| Crystal | Symmetry | Theory | Result | measured |
|---|---|---|---|---|
| Rb2KIrF6 | Fm-3m | DFT-HSE06 | computed E_g^dir 4.79 eV; computed electronic band gap E_g with SOC included 4.28 eV; computed smallest direct gap including spin–orbit coupling (SOC) 4.37 eV | - |
| Ca2IrO4 | I4_1/acd | DFT-HSE06 | computed E_g^dir 1.09 eV | - |
| InSb2S4Cl | C2/m | DFT-HSE06 | computed E_g^dir 2.25 eV; computed electronic band gap E_g with SOC included 2.14 eV; computed smallest direct gap including spin–orbit coupling (SOC) 2.19 eV | band gap = 1.8 eV (UV-vis diffuse reflectance) |
| KPuO2 | R-3m | DFT-HSE06 | computed E_g^dir 1.67 eV | - |
| Ti3SnO8 | Immm | GW (G₀W₀@r2SCAN) | computed E_g^dir 3.46 eV; quasi-particle pole strength at the valence band top 0.73; quasiparticle renormalization factor Z at the CBM 0.75; computed electronic band gap E_g with SOC included 3.46 eV; computed smallest direct gap including spin–orbit coupling (SOC) 3.46 eV | - |
| LiMgSbO4 | Imma | DFT-HSE06 | computed E_g^dir 4.63 eV; computed electronic band gap E_g with SOC included 4.45 eV; computed smallest direct gap including spin–orbit coupling (SOC) 4.63 eV | - |
| Bi6ZnO8(SO4)2 | C2 | DFT-HSE06 | computed E_g^dir 4.32 eV; computed electronic band gap E_g with SOC included 3.87 eV; computed smallest direct gap including spin–orbit coupling (SOC) 3.89 eV | - |
| In2Nb3Cl9 | C2/m | DFT-HSE06 | computed E_g^dir 1.48 eV; computed electronic band gap E_g with SOC included 1.39 eV | - |
| KTaS4 | C2/c | DFT-HSE06 | computed E_g^dir 1.85 eV; computed electronic band gap E_g with SOC included 1.68 eV; computed smallest direct gap including spin–orbit coupling (SOC) 1.85 eV | - |
| KVMo2O8 | C2/c | DFT-HSE06 | computed E_g^dir 2.58 eV | - |
| TlNpO3(TeO3) | P1 | DFT-HSE06 | computed E_g^dir 2.63 eV; computed electronic band gap E_g with SOC included 2.31 eV; computed smallest direct gap including spin–orbit coupling (SOC) 2.33 eV | - |
| C14H8N2O2 | P2_1/c | DFT-HSE06 | computed E_g^dir 3.50 eV; computed electronic band gap E_g with SOC included 3.28 eV | - |